First-principles data

compound; space group; theory; remark; calculated bandgap energy [eV]; measured
RbAg₂NbO₄; I4̄2m, #121; hybrid DFT (HSE06); -; 2.68; -
lutetium orthoaluminate (LuAlO₃); R3̄, #148; hybrid DFT (HSE06); -; 6.26; -
Bi₂ZnTe₄; P3m1, #156; r²SCAN+rVV10; -; 0.52; -
Tl(PF₆)Kr₂; Fm3̄m, #225; hybrid DFT (HSE06); -; 7.81; -
Cs₂AuI; R3̄m, #166; hybrid DFT (HSE06); -; 3.53; -
Li4NbSe2Br3; P-6m2; HSE06+D3; -; 1.28; -
LuBiF6; P312; hybrid DFT (HSE06); -; 6.69; -
LiAlSiI4Br4; P213; hybrid DFT (HSE06); -; 3.82; -
CsLa₂I₄Br; I4/mcm, #140; HSE06+D3; -; 0.71; -
HgCdF4; I41/amd; hybrid DFT (HSE06); -; 3.63; -
silver(I) selenate (Ag₂SeO₄); Fddd, #70; hybrid DFT (HSE06); -; 2.39; -
Sm₂(CN₂)₃; C2/m, #12; hybrid DFT (HSE06); 4f levels left out; 3.65; -
caesium silver bismuth bromide double perovskite; -; DD-r²SCANH with spin-orbit coupling; -; 2.42; band gap = 2.1 eV (double perovskite, single crystal, indirect)
K₂Ni(CO₃)₂; R3̄m, #166; r²SCAN+rVV10; -; 2.50; -
KCuZnS₂; I4̄m2, #119; DFT (r2SCAN); -; 1.65; -
Rb₂SnI₄; Cmce, #64; hybrid DFT (HSE06); -; 1.52; -
cristobalite-type boron arsenate; I4̄, #82; DFT (r2SCAN); -; 5.40; -
Cs₂TeBr₂F₄; I4/mmm, #139; hybrid DFT (HSE06); -; 3.31; -
SrHgO₂; R3̄m, #166; hybrid DFT (HSE06); -; 3.97; -
K₂CuNbSe₄; Fddd, #70; r²SCANh; -; 2.51; -
paramontroseite VO2; Pnma; r²SCAN+U; -; 0.91; VO2 (monoclinic M1, P21/c): band gap = 0.6 eV
Rb₂Y₂SnSe₅; P2₁/m, #11; hybrid DFT (HSE06); -; 1.42; -
KLi2CuS2; I4mm; hybrid DFT (HSE06); -; 3.83; -
strontium diiodide (SrI₂); Pbcn, #60; hybrid DFT (HSE06); -; 4.97; -
La₂SnSe₄; I4̄2d, #122; hybrid DFT (HSE06); -; 1.93; -
BeCo2O4; Fd-3m; hybrid DFT (HSE06); -; 4.07; -
Rb3CeF6; Fm-3m; DFT (r2SCAN); -; 0.70; -
Mn₃CuSi₄; R3, #146; DFT (r2SCAN); -; 0.00; -
MoIBr₂; Cmcm, #63; hybrid DFT (HSE06); -; 2.90; -
Na₂GeN₂; P4̄m2, #115; HSEsol; -; 1.62; -
Ba₃Cu₂Ge₇S₁₈; P1, #1; DD-r²SCANH with spin-orbit coupling; -; 2.54; -
ThTeI₂; Pnma, #62; hybrid DFT (HSE06); -; 1.57; -